DFT results

| Crystal | Space group | System | Functional | Remark | Result | measured |
|---|---|---|---|---|---|---|
| NiS2Se2Ti2 | Cm, monoclinic | - | GFN1-xTB (tight binding) | doubtful: it relaxed to a cell whose proportions differ from the given one's by over 8% | N(E) within ~0.2 eV of E_F 1.766 states/eV per atom; Voigt–Reuss–Hill shear modulus 24.01 GPa; VRH Young's modulus 63.74 GPa | - |
| BaNi2O7Si2 | Cmcm, orthorhombic | - | PBE+U | - | formation enthalpy -2.63 eV/atom | - |
| NNb | I41md, tetragonal | - | LDA | - | calculated band gap E_g 0.20 eV | NNb (phase not stated): band gap 0 eV (a metal, no gap) |
| 8H-SZn | - | (0001) in-plane biaxial strain of -4.5% | GGA-PBEsol | without LO-TO splitting | highest-frequency Γ mode without LO–TO splitting 367 cm⁻¹ | unstrained SZn (F-43m): highest zone-centre phonon 276.9 cm⁻¹ (inelastic neutron scattering at room temperature) |
| C4PbSi3 | P3m1, trigonal | under uniaxial strain of +0.75% in the [11-20] direction | MACE-MPA-0 (machine-learned potential) | - | atomic volume 12.5 Å³ per atom | - |
| MgO3Zn2 | P3m1, trigonal | - | HSE06@PBE | - | calculated band gap E_g 2.97 eV | MgO3Zn2 (alloy, P63mc): band gap 3.99 eV (film, optical transmission) |
| SrRuO3 | I4/mcm | +2.4% biaxial strain in the (001) plane, other dimensions held | vdW-DF-cx | - | magnetic moment per atom 0.33 Bohr magnetons per atom | unstrained SrRuO3 (orthorhombic): saturation moment per atom 0.28 μB (low temperature) |
| AsBrCaMg | Pmm2, orthorhombic | pressurized to 1 GPa | GGA-PBE | - | distance from Ca to its farthest first-shell neighbor 2.886 Å; change in cell volume -4.709 % | - |
| Al6TiW | P4/mmm, tetragonal | (001) in-plane biaxial strain of -2.4% | EAM (force field) | - | min. optical phonon freq. at Γ (imag. as negative) 88.01 cm⁻¹ | - |
| Co2PtSi6 | P-3m1, trigonal | - | GGA-PBEsol | - | N(E) within ~0.2 eV of E_F 0.256 states/eV per atom | - |
| ilmenite NaSbO3 | R-3 | -1% biaxial strain in the (0001) plane | HSE | - | calculated lowest direct band-gap energy E_dir 4.807 eV | unstrained NaSbO3 (ilmenite, R-3): band gap 3.6 eV |
| Si4TiW | Cmme, orthorhombic | - | PET-OMAD-S (machine-learned potential) | - | atomic volume 13.6 Å³ per atom | - |
| SSe2TeTi2 | P3m1, trigonal | (0001) in-plane biaxial strain of +3% | rev-vdW-DF2 | - | atomic volume 23.4 Å³ per atom | - |
| O4SnTe | Cmmm, orthorhombic | - | GGA-PBE | - | calculated band gap E_g 0.61 eV | - |
| trigonal Bi2Mg3 | - | - | revPBE | - | atomic volume 29.4 Å³ per atom | - |
| GaInS2 | R3m, rhombohedral | (0001) in-plane biaxial strain of +1% | LDA | - | atomic volume 23.0 Å³ per atom | - |
| TiIrCoNi | Pmmm | - | TPSS | - | N(E) within ~0.2 eV of E_F 0.752 states/eV per atom; average v_F 3.225 10⁵ m/s; electron spin polarization in an energy window around E_F -18.62 %; largest local magnetic moment (spin contribution) 1.031 μ_B | - |
| Hf2IPSi2 | P4mm, tetragonal | - | PET-OMat-S (machine-learned potential) | - | elastic modulus C44 50.47 GPa | - |
| PbSnHf2O6 | P4/mmm | at 3 GPa | HSE06@PBE | - | calculated band gap E_g 3.05 eV | - |
| Au2Ge2Te5 | P3m1, trigonal | P3m1 ordering, 14% unlike pairs | GGA-PBE | - | N(E) within ~0.4 eV of E_F 0.415 states/eV per atom | - |
| Al3N4Y | C2/m, monoclinic | - | GGA-PBEsol | - | average nearest-neighbor distance at the 3-coordinate Y site 2.193 Å | - |
| AuCu3 | P-6m2, hexagonal | - | GGA-PBEsol | - | atomic volume 13.4 Å³ per atom | AuCu3 (Pm-3m): volume 13.08 Å³/atom (diffraction) |
| Mo3ReS8 | Pmm2 | -3% biaxial strain in the (010) plane | optB88-vdW | - | calculated band gap E_g 0.00 eV | - |
| MgSe2Zn | P3m1, trigonal | (0001) in-plane biaxial strain of -0.8% | LDA | - | calculated band gap E_g 1.48 eV | - |